{"formula": "monoclinic VCr4FeS8", "sg": "P2/m, #10", "xc": "DFT-r2SCAN", "cell volume per atom [Å3/atom]": 16.9}
{"formula": "perovskite MgKH3", "case": "start: HSE06", "xc": "derived from G0W0 from HSE06", "band gap increase from HSE06 to G0W0 [eV]": 1.85}
{"formula": "orthorhombic NaRb5Se3", "sg": "Amm2, #38", "case": "gap: G0W0, wavelength: 589, thickness: 500", "xc": "r²SCAN+rVV10 with independent particles and G0W0's gap, at long wavelengths", "zero-frequency IPA refractive index n(0)": 1.84, "independent-particle birefringence Δn in the long-wavelength limit": 0.016}
{"formula": "monoclinic Mn3Li2F12", "sg": "C2, #5", "xc": "DFT-PBE", "calculated band gap [eV]": 0.44}
{"formula": "tetragonal Mn4MgO5", "sg": "I-4m2, #119", "xc": "DFT-PBE", "highest magnetic moment on any atom [Bohr magnetons]": 3.67, "magnetization [T]": 0.00, "energy change from FM to the most stable non-FM ordering [meV per magnetic atom]": -372}
{"formula": "LiLu2NbO6", "sg": "Pnnm", "xc": "DFT-HSE06", "enthalpy of formation [eV/atom]": -3.16}
{"formula": "monoclinic RbH2PO4", "sg": "P21/c, #14", "xc": "DFT-r2SCAN", "shear modulus G [GPa]": 57, "E-modulus [GPa]": 145}
{"formula": "orthorhombic VTiCsF6", "sg": "Imma, #74", "xc": "DFT-r2SCAN", "cell volume per atom [Å3/atom]": 16.3}
{"formula": "MgZnSe2", "sg": "I-42d", "xc": "DFT-HSE06", "net spin moment [μB/atom]": 0.00}
{"formula": "monoclinic SiPN3", "sg": "P21, #4", "xc": "DFT-r2SCAN", "calculated band gap [eV]": 4.92}
{"formula": "rhombohedral NiLaO3", "sg": "R-3c, #167", "xc": "r²SCAN+rVV10", "highest magnetic moment on any atom [Bohr magnetons]": 1.31, "magnetization [T]": 0.00, "energy change from FM to the most stable non-FM ordering [meV per magnetic atom]": -12}
{"formula": "rhombohedral MgPbF6", "sg": "R-3, #148", "xc": "DFT-PBE", "cell volume per atom [Å3/atom]": 15.4, "measured": "volume 13.88 Å³/atom (diffraction)"}